AcCd2BiO6 (R3), -3.6% biaxial strain in the (0001) plane / mBJ (remark: doubtful) / orientationally averaged effective hole mass (harmonic average) 3.640 mₑ
YMgAsO (P4/nmm) / r2SCAN / minimum optical phonon frequency ω_min at the Γ point (imaginary modes negative) 41.87 cm-1
CrMnPt₆ (P4/mmm) / PBEsol / net spin moment 0.8 μB per atom
Mg₂CdHgTe₄ (I4̄), (001) plane strained biaxially by +1.5% / PBEsol / average electron effective mass 0.10 mₑ
PdN₂F₁₄ (I4/m), (001) plane strained biaxially by +1.5% / rev-vdW-DF2 / theoretical direct gap E_g,dir 1.946 eV
Ga₃Sc₂In₂N₇ (I4/mmm) / r2SCAN / cell volume per atom 11 Å³ per atom
Nb2VN3 (R32), +1.6% uniaxial strain along [1-100] / MS2 / DOS within ~0.2 eV of E_F 0.101 states/eV per atom
Fe2MnB2 (P4/mbm) / LDA (remark: without LO-TO splitting) / highest-frequency Γ mode without LO–TO splitting 703 cm-1
inverse perovskite Ba₃GeO (Pnma), shear strain of +3.6% between the [001] and [100] directions / PBEsol+D3(BJ) / theoretical direct gap E_g,dir 0.221 eV [experiment: Ba3GeO (Pnma): optical gap = 0.58 eV (at an unstated temperature, by diffuse reflectance, on a polycrystal)]
Hf₂ZrSiSe₈ (P4̄2m) / PBEsol / Debye characteristic temperature from elastic data 206.1 K
C₆H₅N₃OS (P2₁), at p = 2 GPa / HSE06+D3(BJ) / theoretical direct gap E_g,dir 3.443 eV
Sr₂CrTaO₆ (P4/mcc) / PET-OMat-S (machine-learned potential) (remark: not the ground state) / cell volume per atom 13 Å³ per atom
Hg₃Bi₂S₂Cl₈ (C2/m), (100) plane strained biaxially by +1.6% / HSE06@PBE / theoretical band gap 4.0 eV [experiment: unstrained Hg3Bi2S2Cl8 (C2/m): optical gap = 3.26 eV (at an unstated temperature, by optical measurement)]
HfNbCrN3 (C2) / PET-OMat-S (machine-learned potential) / cell volume per atom 11 Å³ per atom
Si9C7 (P3m1), at 4 GPa / r2SCAN+rVV10 / lattice constant a 2.804 angstrom / lattice constant c 25.43 angstrom / mass per unit volume 3.230 g/cm3 / ⟨d_NN⟩ 1.869 angstrom / shortest C nearest-neighbour distance 1.534 angstrom / maximum first-shell bond length around carbon 1.901 angstrom
TlFeSe2 (C2/m), -3% uniaxial strain along [010], other dimensions held / HSE06 (remark: not the ground state; doubtful: it relaxed to a cell whose proportions differ from the given one's by over 8%) / DOS within ~0.2 eV of E_F 0.182 states/eV per atom / E_strained − E_unstrained 6.085 meV atom⁻¹ / longitudinal stress in uniaxial tension (+) or compression (−) -2.551 GPa
Cs2CoF6 (Fm-3m) / r2SCAN / lattice constant a 8.907 angstrom / mass per unit volume 4.123 g/cm3 / ⟨d_NN⟩ 2.147 angstrom [experiment: a = 8.91 Å (K2PtCl6 type)]
La₂P₄O₈BrCl (I4/mmm) / PBEsol / formation energy from the elements -1.6 eV atom⁻¹
Sr₄PbO₅ (I4/mmm) / TPSSh / theoretical band gap 1.4 eV
WSi2 (Pnma), +1.6% biaxial strain in the (001) plane, other dimensions held / r2SCAN / ⟨d_NN⟩ 2.523 angstrom / shortest Si nearest-neighbour distance 2.435 angstrom / maximum first-shell bond length around silicon 2.999 angstrom
RbMg₄As₃ (P4/mmm) / PBEsol (remark: doubtful) / relative permittivity ε_r (electronic contribution, averaged over directions) 7.722 / n_avg (long-wavelength limit, mean over directions) 2.779
MoVSeTe₃ (P3m1) / LDA / net spin moment 0.1 μB per atom
Y₃CoAlS₇ (P6₃) / PBEsol / largest local magnetic moment (spin contribution) 0.770 μ_B
MgGeN₂ (R3̄m), under uniaxial strain of +1% in the [11̄00] direction, other dimensions fixed / r2SCAN / E_strained − E_unstrained 1.386 meV atom⁻¹ / longitudinal stress in uniaxial tension (+) or compression (−) 4.658 GPa
TiWCo₆ (Fm3̄m) / r2SCAN / cell volume per atom 11 Å³ per atom
BaAsBS₄ (C2/m) / PET-MAD-S 1.6+D3(BJ) (machine-learned potential) / bulk modulus 28 GPa
PdGeS4 (P2/m) / PET-OMAD-S (machine-learned potential) (remark: doubtful: it includes the strain energy of another functional's geometry) / formation energy from the elements -0.3 eV atom⁻¹
NbIrGa₅ (P4/mmm), at p = 10 GPa / r2SCAN / DOS within ~0.2 eV of E_F 0.418 states/eV per atom
C₁₀H₄F₃NO₂S (P2₁/c), at p = 6 GPa / r2SCAN+D3(BJ) / minimum optical phonon frequency ω_min at the Γ point (imaginary modes negative) 29.32 cm-1
CoCuO₄ (Cmmm) / r2SCAN / formation energy from the elements -0.7 eV atom⁻¹
Ti5CrMn6 (Immm) / LDA (VWN) / DOS within ~0.4 eV of E_F 0.964 states/eV per atom
Ge7SSe5Te (R3m) / r2SCAN / orientationally averaged effective hole mass (harmonic average) 0.440 mₑ